Computed values

Formula & Symmetry & Case & Theory & Remark & Result & experiment \\
\hline
Zr2NiAs2 & P63/mmc & - & hybrid DFT (HSE06) & - & E$_f$ -1.21 eV per atom & - \\
ZrRhPdAg & Pmmm & - & DFT-PBEsol & - & calculated E$_{gap}$ 0.00 eV & - \\
AuCs$_3$PRb$_2$Sb & #160 & - & DFT-PBEsol & - & E$_f$ -0.40 eV per atom & - \\
Co$_5$Ti & #216 & +2.25% equibiaxial strain in (001), other strain components zero & DFT (LDA) & - & net magnetic moment μ 1.01 μ_B/atom & - \\
Ge$_2$SeTe & #8 & - & DFT (r2SCAN) & doubtful & CBM effective mass 0.21 mₑ & - \\
Mn3Ge & I4/mmm & - & vdW-DF-cx & - & net magnetic moment μ 0.22 μ_B/atom & saturation moment per atom 0.23 μB (D0_22, 298 K, composition Mn3.4Ge) \\
K$_2$NbO$_6$Ta & #8 & [001] axis strained by +2%, remaining dimensions unchanged & DFT-PBEsol & - & lowest zone-center optical phonon frequency (negative if imaginary) 74.36 cm⁻¹; mean high-frequency relative permittivity 5.321; directionally averaged long-wavelength refractive index 2.307 & KTa0.5Nb0.5O3 (alloy): refractive index 2.275 (film, at 488 nm) \\
Br$_6$CaGe & #225 & - & MS2 & - & calculated E$_{gap}$ 0.38 eV & - \\
ZnS & Cmcm & - & rVV10 & doubtful: the gap is so narrow that the bands may be inverted & CBM effective mass 0.51 mₑ & ZnS (F-43m): electron mass 0.2 m_e (infrared cyclotron resonance in pulsed fields) \\
V2TiReS8 & Pmm2 & Pmm2 order with 57% unlike pairs & BEEF-vdW & - & net magnetic moment μ 0.10 μ_B/atom & - \\
Nb3W6Ta2Mo & Immm & at 1.5 GPa & DFT-PBEsol & - & density of states within about 0.4 eV of the Fermi energy 0.562 states/eV per atom & - \\
In5AsSb4 & R-3m & at 6 GPa & hybrid DFT (HSE06) & - & calculated E$_{gap}$ 0.00 eV & - \\